Calculated properties

Pu3Sn (P4mm), +1% biaxial strain in the (100) plane by r²SCAN -> net magnetic moment 0.00 μB/atom
intermetallic NbV$_{2}$Pb$_{6}$ (C222) by LDA -> net magnetic moment 0.44 μB/atom
F2 Fe2 O1 Se2 Sr2 (I4/mmm), ferromagnetic (101) planes stacked antiferromagnetically by BEEF-vdW -> net magnetic moment 0.00 μB/atom
fct iron platinum, at 8 gigapascals by HSE03 -> net magnetic moment 1.79 μB/atom; vs experimental value: FePt (P4/mmm) at ambient pressure: net moment = 1.7 μB/atom